First-principles data

compound  space group  case  theory  remark  result  experiment
B2 ZrCo  Pm-3m  neutral Zr_Co defect, 32-atom supercell  PBEsol  not the ground state; doubtful: two programs disagree under PBEsol  M_tot per cell 2.11 Bohr magnetons; max. atomic spin moment m_s 0.765 Bohr magnetons  -
B8As3P5  Cm  -  MS1  -  V/N 12.4 Å^3/atom  -
tetragonal SrAgO2  P4/mmm  -  HSE06  -  theoretical VBM–CBM gap 0.00 eV  -
D022 NbPd3  -  Na_Pd defect (site 1 of 2), 1 of 27 replaced  HSE06  -  substitutional energy 2.42 eV  -
monoclinic V3Se4  C2/m  -  PBEsol  -  DOS within ~0.4 eV of E_F 0.631 states/eV per atom; spin polarization near E_F 15.52 %; max. atomic spin moment m_s 1.504 Bohr magnetons  -
orthorhombic TlGaO2  Ima2  (0 1 0) surface, film thickness 12.0 Å  HISS  -  E_vac − E_VBM 5.56 eV  -
tetragonal In2AlNAs2  I-4m2  -  optPBE-vdW  doubtful: it includes the strain energy of another functional's geometry  ΔE_f -0.11 eV/atom  -
orthorhombic V3SiC  Cmcm  (1 1 0) surface, film thickness 11.5 Å  PET-MAD-S 1.6 (machine-learned potential)  -  surface formation energy 3.07 J m-2  -
trigonal CsScMnBr6  P312  -  PBEsol  -  total magnetic moment per atom 0.56 μ_B/atom  -
Pt3NiS8  R-3m  -  rev-vdW-DF2  -  ΔE_f -0.43 eV/atom  -
B1 GaN  -  Cd_Ga defect, 1 of 27 replaced  DD-RSH-CAM  -  theoretical energy of the lowest unoccupied state relative to the highest occupied state 0.000 eV  -
Sb2Te3  P-3m1  sheet, 1 layer  HSE06+D3  -  theoretical VBM–CBM gap 1.07 eV  bulk Sb2Te3 (layered quintuple-layer structure, R-3m): band gap = 0.2 eV (scanning tunneling spectroscopy)
rhombohedral BiFeO3  R3c  Ga_Fe defect, 1 of 8 replaced  r2SCAN+rVV10  -  M_tot per cell 5 Bohr magnetons; max. atomic spin moment m_s 3.904 Bohr magnetons  -
tetragonal SrCu2As2  P4/nmm  -  r²SCAN  -  a-axis length 4.308 angstrom; c-axis length 10.03 angstrom; calculated density 6.502 g/cm3; mean nearest-neighbor separation 2.633 angstrom; minimum interatomic distance 2.445 angstrom  -
tetragonal In4GaP3Sb2  I-4m2  -  HISS  -  theoretical widest DOS gap near the Fermi level E_F 0.827 eV; theoretical energy of the lowest unoccupied state relative to the highest occupied state 0.827 eV  -
Mg5In  C2/m  Zn substituting for Mg (site 3 of 3), 1 in 45  optB88-vdW  doubtful  DOS within ~0.4 eV of E_F 0.360 states/eV per atom  -
BaMgAu2Zn  -  slab model of the (100) surface, thickness: approx. 9 Å  HISS  -  theoretical VBM–CBM gap 0.00 eV  -
hexagonal Ca3InN3  P63/m  neutral V_In defect, 28-atom supercell  PBEsol  -  M_tot per cell 2.985 Bohr magnetons; max. atomic spin moment m_s 0.685 Bohr magnetons  -
tetragonal CrNiRh2  P4/mmm  -  PBEsol  -  V/N 12.4 Å^3/atom  -
tetragonal Ag5Cu3  I4mm  -  PBEsol  -  lowest Γ-point phonon frequency excluding acoustic modes (imaginary reported as negative) 88.64 1/cm  -
monoclinic ordered Mg0.4Cd0.6Te  Cm  -  PBEsol  -  theoretical widest DOS gap near the Fermi level E_F 1.269 eV; theoretical energy of the lowest unoccupied state relative to the highest occupied state 1.269 eV  Mg0.4Cd0.6Te (alloy, F-43m): band gap = 2.35 eV (film, 5 K)
geikielite (MgTiO3)  -  Lu_Mg defect, 1 of 8 replaced  r²SCAN  doubtful  substitutional energy -0.80 eV  -
triclinic Ti4Ir2Ru  P-1  -  HSE06  -  theoretical VBM–CBM gap 0.00 eV  -
hexagonal Sc3Sb2Te  P63/mmc  neutral Te_Sc defect (next to 6 Sb), 48-atom supercell, referenced to the pure elements  PBEsol  -  E_form 4.52 eV  -
Y3SbO7  Cmcm  Hf substituting for Y (8-fold site), 1 in 12  PET-OMat-S (machine-learned potential)  -  substitutional energy 0.88 eV  -
Cu3Au-type TiIr3  -  -  HISS  -  DOS within ~0.2 eV of E_F 0.426 states/eV per atom; average Fermi velocity 5.982 10⁵ m/s  -
LiBS2  I-42d  -  rMS-RPBEl  -  ΔE_f -0.78 eV/atom  -
monoclinic In4Al4P3As5  Cm  neutral P_As defect (site 2 of 5), 32-atom supercell  PBEsol  -  theoretical widest DOS gap near the Fermi level E_F 0.869 eV; theoretical energy of the lowest unoccupied state relative to the highest occupied state 0.869 eV  -
monoclinic Mg3Pb4Se7  C2/m  (1 1 0) surface, film thickness 8.0 Å  PBEsol  -  surface formation energy 0.42 J m-2  -
trigonal HfTa5C6  P-3m1  neutral V_C defect (site 2 of 3), 48-atom supercell  PBEsol  -  DOS within ~0.4 eV of E_F 0.303 states/eV per atom  -
tetragonal CoC4N6  P42/mnm  -  r2SCAN+rVV10  -  V/N 14.5 Å^3/atom  CoC4N6 (Pnnm): volume = 14.16 Å³/atom (123 K, diffraction)
monoclinic Si2CGe  C2/m  (0 1 0) surface, film thickness 5.3 Å  LDA  -  DOS within ~0.2 eV of E_F 0.297 states/eV per atom  -